Task: estimate the SevenNet-l3i5 (machine-learned potential) result for Cs$_{2}$AuBr$_{4}$ (I4/mmm).
Answer: average volume per atom 40 A^3/atom

Q: What does DFT (PBE) give for Sr$_{2}$ZrMnO$_{6}$ (P4/mmm) (remark: not the ground state)?
A: The wavenumber of the lowest-lying optical phonon at the Brillouin zone centre (negative if imaginary) is -317.7 cm-1.

Task: estimate the SevenNet-0 (machine-learned potential) result for RhCoCuNi (Pmm2) (Pmm2 ordering, 50% unlike pairs).
Answer: average volume per atom 12 A^3/atom

Q: What does revPBE give for ordered Hf$_{0.75}$Zr$_{0.25}$O$_{2}$ (I$\bar{4}$2m)?
A: The calculated energy gap is 4.4 eV.

Q: What does DFT (PBE) give for a 2D form of ordered GeS$_{0.5}$Se$_{0.5}$?
A: The lattice parameter along the a axis is 3.845 Å, the mean nearest-neighbor separation is 2.470 Å and the out-of-plane distance between the outermost atoms is 2.500 Å.

Q: What does r2SCAN meta-GGA give for CdCuCoF$_{6}$ (P$\bar{3}$1c)?
A: The max. atomic spin moment m$_{s}$ is 2.820 Bohr magnetons.

Task: estimate the PBE0 result for tetragonal PdO (P4$_{2}$/mmc).
Answer: calculated E$_{g}$^dir 1.673 eV
In the lab, it shows an optical gap of 0.8 eV (298 K, Kramers-Kronig analysis).

Q: What does r2SCAN meta-GGA give for ordered Cd$_{0.5}$Zn$_{0.5}$Te (Pmn2$_{1}$)?
A: The distance from zinc to the furthest atom in its first coordination sphere is 2.684 Å.

Task: estimate the r2SCAN meta-GGA result for HfNbCN (R3m) (+1.5% [1$\bar{1}$00] uniaxial strain).
Answer: electronic DOS in a window of about ±0.2 eV centered on the Fermi energy 0.329 states/eV per atom, mean Fermi speed 6.707 10⁵ m/s, energy relative to the unstrained structure 3.466 meV atom⁻¹ and axial stress under uniaxial loading (tensile positive) 6.583 GPa

Q: What does SevenNet-0 (machine-learned potential) give for Nb2PbS (Imm2)?
A: The B$_{0}$ is 138 GPa.

Q: What does WC give for Ta$_{2}$W$_{2}$CN$_{3}$ (Imm2)?
A: The electronic DOS in a window of about ±0.2 eV centered on the Fermi energy is 0.266 states/eV per atom.

Task: estimate the r2SCAN meta-GGA result for BeSc2P2Se (P-6m2) (remark: doubtful: the cell is unstable against strain in DFT).
Answer: elastic stiffness c11 97.82 GPa, elastic stiffness c12 41.87 GPa, elastic stiffness c13 47.06 GPa, elastic stiffness c33 173.9 GPa and elastic stiffness c44 -21.52 GPa

Q: What does PET-OMat-S (machine-learned potential) give for MnFe3Pt2Ni2 (Pmmm)?
A: The average volume per atom is 13 A^3/atom.

Task: estimate the DFT-LDA result for Pb$_{3}$HfTi$_{2}$O$_{9}$ (Cmmm).
Answer: average volume per atom 12 A^3/atom

Task: estimate the HSEsol result for Sn$_{3}$As$_{4}$ (Fd$\bar{3}$m).
Answer: calculated energy gap 0.0 eV

Task: estimate the DFT (PBEsol) result for Ba$_{2}$Hf$_{2}$P$_{3}$Cl$_{3}$ (P$\bar{6}$m2).
Answer: electronic DOS in a window of about ±0.2 eV centered on the Fermi energy 0.277 states/eV per atom

Task: estimate the MACE-MPA-0 (machine-learned potential) result for La2PbSnO6 (R-3) (-1.2% uniaxial strain along [11-20]).
Answer: energy relative to the unstrained structure 0.824 meV atom⁻¹ and axial stress under uniaxial loading (tensile positive) -1.307 GPa

Task: estimate the DFT (PBEsol) result for dolomite CaMgC$_{2}$O$_{6}$ ((0001) biaxial strain, ε = -3.6%).
Answer: lattice parameter along the a axis 4.645 Å, c-axis lattice parameter 16.54 Å, density ρ 2.973 g/cm³, mean nearest-neighbor separation 1.468 Å, minimum first-shell distance around Ca 2.326 Å and distance from calcium to the furthest atom in its first coordination sphere 2.326 Å
As measured, unstrained CaMgC2O6 (dolomite, R-3) has a = 4.808, c = 16.01 Å (hexagonal axes) and a density of 2.9 g/cm³ (specific gravity).

Task: estimate the PBE+D3(BJ) result for ordered W$_{0.5}$Mo$_{0.5}$Se$_{0.75}$Te$_{1.25}$ (Pm) (+1.5% [010] uniaxial strain).
Answer: lattice parameter along the a axis 6.118 Å, b-axis length 3.447 Å, c-axis lattice parameter 12.95 Å, density ρ 8.731 g/cm³, mean nearest-neighbor separation 2.658 Å and minimum first-shell distance around Se 2.534 Å

Task: estimate the MACE-MPA-0 (machine-learned potential) result for ZnB₄Ge (Pmmm, orthorhombic).
Answer: average volume per atom 10 A^3/atom

Task: estimate the PBE+D3(BJ) result for ordered MoS$_{0.5}$Se$_{1.5}$ (P3m1).
Answer: average volume per atom 19 A^3/atom

Q: What does DFT (PBE) give for orthorhombic MgSiN$_{2}$ (Pna2$_{1}$) (-3% biaxial strain parallel to (100), zero out-of-plane strain)?
A: The orientationally averaged effective hole mass (harmonic average) is 1.336 m_0.

Q: What does DFT (PBEsol) give for Fe$_{2}$Co$_{2}$PtNi (Amm2) (+2.4% biaxial strain parallel to (010), zero out-of-plane strain) (remark: doubtful)?
A: The energy relative to the unstrained structure is 18.63 meV atom⁻¹.

Q: What does r²SCAN+rVV10 give for PbBr$_{2}$ (Pnma) (+1% [100] uniaxial strain)?
A: The energy relative to the unstrained structure is 0.169 meV atom⁻¹ and the axial stress under uniaxial loading (tensile positive) is 0.212 GPa.

Q: What does r2SCAN meta-GGA give for In6Se7 (P21/m) (-2% uniaxial strain along [100]) (remark: doubtful: the gap is so narrow that the bands may be crossed or inverted)?
A: The calculated E$_{g}$^dir is 0.127 eV.
In the lab, unstrained In6Se7 (P21/m) shows a smallest direct gap of 0.81 eV (20 K, microthermoreflectance).

Q: What does r2SCAN meta-GGA give for Ba$_{3}$SnTi$_{2}$O$_{9}$ (P4/mmm) (external pressure of 4 GPa)?
A: The calculated energy gap is 2.2 eV.

Q: What does MACE-MPA-0 (machine-learned potential) give for LuAl3O6 (R3)?
A: The B$_{0}$ is 192 GPa.

Task: estimate the SevenNet-l3i5 (machine-learned potential) result for hexagonal-diamond Ge (P63/mmc) (+1.2% biaxial strain in the (0001) plane).
Answer: wavenumber of the lowest-lying optical phonon at the Brillouin zone centre (negative if imaginary) 66.49 cm-1

Task: estimate the r2SCAN meta-GGA result for Pb2SnTiO6 (P4mm) (-1% biaxial strain in the (001) plane).
Answer: calculated E$_{g}$^dir 2.707 eV

Task: estimate the PET-MAD-S 1.6+D3(BJ) (machine-learned potential) result for Sb2Te3 (R-3m).
Answer: polycrystalline shear modulus in the Voigt-Reuss-Hill approximation 17.97 GPa, Hill-averaged Young's modulus 44.74 GPa, elastic stiffness c11 60.89 GPa, elastic stiffness c12 16.70 GPa, elastic stiffness c13 18.66 GPa and elastic stiffness c33 38.61 GPa
As measured, Sb2Te3 (R-3m) has a shear modulus of 18 GPa (polycrystal, 300 K, resonant ultrasound) and a Young's modulus of 45 GPa (polycrystal, 300 K, resonant ultrasound).

Task: estimate the r²SCAN+rVV10 result for ThVB$_{4}$ (Cmmm).
Answer: electronic DOS in a window of about ±0.4 eV centered on the Fermi energy 0.247 states/eV per atom

Q: What does PBE+D3 give for ordered AlAs$_{0.5}$Sb$_{0.5}$ (R3m)?
A: The E$_{f}$ is -0.3 eV atom⁻¹.